{"compound": "RhPt2Cu8", "space_group": "C2/m, monoclinic", "system": "neutral Cu vacancy defect (site 1 of 4), 33 atoms/cell", "method": "r²SCAN", "density of states within about 0.4 eV of the Fermi level [states/eV per atom]": 0.547}
{"compound": "Ni3AgCu2Sn2", "space_group": "P-4m2, tetragonal", "system": "Zn at the Ag position, on 1 of 4 sublattice sites", "method": "r2SCAN+SOC", "substitution energy [eV]": -0.36}
{"compound": "Co4Pt5Zn", "space_group": "P4/mmm, tetragonal", "system": "Fe at the Pt position (site 1 of 3), Fe doping level: 20%", "method": "r²SCAN", "density of states within about 0.4 eV of the Fermi level [states/eV per atom]": 0.596, "spin polarisation near the Fermi level [%]": -55.64, "net spin moment of the cell [μB]": 11.84, "largest spin moment on one atom [μB]": 2.862}
{"compound": "TlSbTeO6(11-20) slab", "space_group": "P312, trigonal", "system": "d_slab = 10.6 Å", "method": "GGA-PBEsol", "electron affinity [eV]": 5.16}
{"compound": "PbN3Cl", "space_group": "P21/m", "system": "neutral N vacancy (site 1 of 3), 40-atom cell", "method": "DFT-LDA", "net spin moment of the cell [μB]": 0.999, "largest spin moment on one atom [μB]": 0.212}
{"compound": "Zn3SSe2", "space_group": "Cm, monoclinic", "system": "neutral Se vacancy defect (site 4 of 4), 36 atoms/cell", "method": "DD-r2SCANH", "calculated widest gap near the Fermi level [eV]": 3.238, "calculated gap between filled and empty levels [eV]": 3.238}
{"compound": "CaAg2Zn2", "space_group": "I4/mmm, tetragonal", "system": "In at the Ag position, on 1 of 10 sublattice sites", "method": "rMS-RPBEl", "remark": "doubtful: it includes the strain energy of another functional's geometry", "substitution energy [eV]": -0.19}
{"compound": "ordered K0.6Na0.4I(010) slab", "space_group": "Immm, orthorhombic", "system": "d_slab = 10.3 Å", "method": "DFT-LDA", "remark": "doubtful: it includes the strain energy of another functional's geometry", "surface energy [J/m2]": 0.16}
{"compound": "SrScP", "space_group": "P4/nmm", "method": "PET-OMAD-S (machine-learned potential)", "lowest optical phonon at the zone centre (negative if imaginary) [cm⁻¹]": 66.45}
{"compound": "Nb3TiC2Ge2", "space_group": "P3m1", "system": "(11-20) surface, 4.7 Å film", "method": "GGA-PBEsol", "calculated band gap [eV]": 0.00}
{"compound": "InSbTe4", "space_group": "C2/m", "system": "(010) surface, 4.3 Å film", "method": "MACE-MPA-0 (machine-learned potential)", "surface energy [J/m2]": 0.10}
{"compound": "MgYAu2", "space_group": "P6_3/mmc, hexagonal", "system": "In at the Mg position, on 1 of 8 sublattice sites", "method": "r2SCAN+rVV10", "density of states within about 0.4 eV of the Fermi level [states/eV per atom]": 0.490}
{"compound": "Mg3S2Se", "space_group": "Immm", "system": "(010) surface, 7.9 Å film", "method": "HISS", "calculated smallest direct gap [eV]": 3.861}
{"compound": "Y8AsP3Te4", "space_group": "R-3m, rhombohedral", "system": "Lu at the Y position (next to 1 As, 2 P and 3 Te), on 1 of 16 sublattice sites", "method": "r2SCAN+SOC", "remark": "doubtful: it includes the strain energy of another functional's geometry", "substitution energy [eV]": 0.38}
{"compound": "LaAu2ZnGa(100) slab", "space_group": "I-4m2, tetragonal", "system": "d_slab = 8.6 Å", "method": "HSE", "work function [eV]": 3.71}
{"compound": "BiSbSeTe2", "system": "Br at the Te position (next to 3 Bi) in a sheet, Br doping level: 12.5%", "method": "r²SCAN", "remark": "doubtful: the moment doesn't fit the electron count, so bands are partly filled on this k-mesh", "calculated widest gap near the Fermi level [eV]": 0.689, "calculated gap between filled and empty levels [eV]": 0.000}
{"compound": "La2LuScO6", "space_group": "P-6m2, hexagonal", "system": "Ti at the Lu position, on 1 of 4 sublattice sites", "method": "GGA-PBEsol", "net spin moment of the cell [μB]": 1, "largest spin moment on one atom [μB]": 0.133}
{"compound": "Cd4Zn4S5Te3", "space_group": "P3m1, trigonal", "system": "neutral Zn-on-Te antisite defect (next to 3 Cd and 1 Zn), 48-atom supercell, elemental reference states", "method": "HSE", "formation energy [eV]": 2.36}
{"compound": "InGa2Al3P6(100) slab", "space_group": "C2, monoclinic", "system": "d_slab = 17.6 Å", "method": "WC", "electron affinity [eV]": 4.40}
{"compound": "PtCuZn3(001) slab", "space_group": "C2/c, monoclinic", "system": "d_slab = 8.7 Å", "method": "AM05", "work function [eV]": 4.59}
{"compound": "Sr3Mg2", "space_group": "P4/mbm", "system": "La substituting for Sr (14-fold site), 1 in 24", "method": "GGA-PBEsol", "substitution energy [eV]": 0.57}
{"compound": "AlB2-type YB2", "method": "AM05", "calculated band gap [eV]": 0.00, "experiment": "band gap 0 eV (metallic, no gap)"}
{"compound": "IrIn3(100) slab", "space_group": "Pnma, orthorhombic", "system": "d_slab = 7.5 Å", "method": "HSEsol", "calculated band gap [eV]": 0.00, "experiment": "bulk IrIn3 (P42/mnm): band gap 0 eV (metallic, no gap)"}
{"compound": "Ti3Ag2", "space_group": "I4/mmm, tetragonal", "system": "neutral Ti-on-Ag antisite defect, 25 atoms/cell", "method": "HSE", "density of states within about 0.4 eV of the Fermi level [states/eV per atom]": 0.807}